DFT results

Q: What does optB86b-vdW give for NbNiSi2 (niobium nickel silicide) (P4/nmm)?
A: The magnetic moment per atom is 0.05 μB per atom.

Task: estimate the GFN1-xTB (tight binding) result for HfTi3C2N2 (P4/mmm).
Answer: volume per atom 10.0 A^3/atom

Q: What does DFT (PBEsol) give for CrVMoTaC2 (P4mm) (+2% strain along [110], no Poisson relaxation)?
A: The electronic DOS in a window of about ±0.2 eV centered on the Fermi energy is 0.530 states/eV per atom, the E_strained − E_unstrained is 8.408 meV/atom and the axial stress under uniaxial loading (tensile positive) is 11.73 GPa.

Task: estimate the r2SCAN meta-GGA result for stannous sulfide (Pnma) (+1.2% axial strain in the [001] direction) (remark: doubtful: it relaxed to a cell whose proportions differ from the given one's by over 8%).
Answer: volume per atom 25.7 A^3/atom
When unstrained SnS (Pnma) is measured, the volume is 24.31 Å³/atom (diffraction).

Task: estimate the DFT-LDA result for WZrTe4 (tungsten zirconium telluride) (R3m) (remark: doubtful: it includes the strain energy of another functional's geometry).
Answer: enthalpy of formation -0.34 eV per atom

Q: What does PBEsol+SOC give for the Mg-Pt-Co-Ni compound Mg3Pt6CoNi2 (C2/m) (remark: doubtful)?
A: The magnetic moment per atom is 0.29 μB per atom.

Task: estimate the r²SCAN+D3(BJ) result for Rb2ZnO2 (rubidium zinc oxide) (Ibam) (remark: without LO-TO splitting).
Answer: highest optical phonon frequency at Γ 486 cm^-1

Task: estimate the r2SCAN meta-GGA result for Zr3MoPd2Si3 (Amm2) (remark: doubtful).
Answer: electron-phonon resistivity at 300 K 105.4 uOhm cm

Task: estimate the WC+SOC result for Zn4Se3Te (I-42m).
Answer: conduction-band effective mass 0.08 m0

Task: estimate the MACE-MPA-0 (machine-learned potential) result for HfCu4Zn (F-43m).
Answer: shear modulus (VRH average) 55.88 GPa, Hill-averaged Young's modulus 147.2 GPa, elastic stiffness constant C11 186.5 GPa, elastic stiffness constant C12 107.8 GPa, elastic stiffness constant C44 70.65 GPa and Poisson's ratio (Voigt–Reuss–Hill average) 0.317

Task: estimate the r2SCAN meta-GGA result for the Rh-Al compound RhAl3 (C2/c).
Answer: electron-phonon resistivity at 300 K 27.7 uOhm cm

Task: estimate the optB88-vdW result for Pt2Se3S (P2/m).
Answer: electronic DOS in a window of about ±0.4 eV centered on the Fermi energy 0.209 states/eV per atom

Q: What does DFT-LDA give for Sn3GeO8 (P-4m2) (at 10 GPa)?
A: The computed bandgap energy is 1.45 eV.

Task: estimate the r2SCAN meta-GGA result for Al2In2NSb3 (Amm2).
Answer: volumetric mass density 4.913 g cm⁻³, ⟨dNN⟩ 2.348 Å, lattice constant a 4.396 Å, cell parameter along the b axis 7.170 Å, c 14.22 Å and ⟨dNN⟩ (Sb site, 4-fold coordination) 2.792 Å

Task: estimate the MS-PBEl result for LaHfAs (lanthanum hafnium arsenide) (P4/nmm).
Answer: electronic DOS in a window of about ±0.2 eV centered on the Fermi energy 0.691 states/eV per atom

Q: What does optB88-vdW give for the Hf-Pd-Cu compound Hf2PdCu (P4/mmm)?
A: The electronic DOS in a window of about ±0.2 eV centered on the Fermi energy is 0.922 states/eV per atom and the avg. Fermi velocity vF is 3.300 10⁵ m/s.

Q: What does DFT (PBEsol) give for Ca3SbBr2Cl (P4/mmm)?
A: The volume per atom is 30.6 A^3/atom.

Q: What does r2SCAN meta-GGA give for ScInB2N4 (I-42m)?
A: The static εr is 18.5.

Task: estimate the HSE06 hybrid DFT result for L12 Ir3Sc (remark: without LO-TO splitting).
Answer: highest optical phonon frequency at Γ 260 cm^-1

Task: estimate the WC result for BaCa (Fd-3m) (remark: doubtful).
Answer: electronic DOS in a window of about ±0.2 eV centered on the Fermi energy 1.460 states/eV per atom and avg. Fermi velocity vF 1.827 10⁵ m/s

Q: What does HISS give for Sr2Mg3O5 (strontium magnesium oxide) (Immm)?
A: The computed Eg^dir is 4.230 eV.

Q: What does B3LYP+SOC give for Ge5Si3 (Cm) (+2% biaxial strain in the (010) plane)?
A: The volume per atom is 23.3 A^3/atom.

Q: What does PET-OMAD-S+D3(BJ) (machine-learned potential) give for Sb3GaSe4Te2 (Cm)?
A: The Poisson's ratio (Voigt–Reuss–Hill average) is 0.333.

Task: estimate the r2SCAN meta-GGA result for Cs3AuCl2 (cesium gold chloride) (I4/mmm).
Answer: harmonic average of the effective mass of holes over crystal directions 0.788 m0

Q: What does HSE06 hybrid DFT give for hafnium(IV) telluride (I4/mmm)?
A: The electronic DOS in a window of about ±0.2 eV centered on the Fermi energy is 0.954 states/eV per atom.

Task: estimate the HSE06 hybrid DFT result for MgCdBe4Te6 (P3m1).
Answer: computed Eg^dir 2.592 eV

Task: estimate the rMS-RPBEl result for PbSiO4 (Cmmm).
Answer: enthalpy of formation -1.33 eV per atom

Task: estimate the DFT (PBEsol) result for ZnCd5Te6 (P31m).
Answer: volume per atom 33.0 A^3/atom

Task: estimate the r²SCAN+rVV10 result for HfW4S10 (C2/m) (remark: without LO-TO splitting).
Answer: highest optical phonon frequency at Γ 435 cm^-1

Q: What does r²SCAN+SOC give for HgRb2Br3Cl (Cm)?
A: The enthalpy of formation is -1.52 eV per atom.

Q: What does MS-PBEl give for the Au-In-Cu compound Au4In7Cu (P-43m)?
A: The enthalpy of formation is -0.22 eV per atom.

Q: What does HSEsol+SOC give for YPb2 (Cmcm) (+0.75% biaxial strain in the (100) plane)?
A: The volume per atom is 27.5 A^3/atom.
Experimentally, unstrained YPb2 (Cmcm) has a volume of 27.77 Å³/atom (diffraction).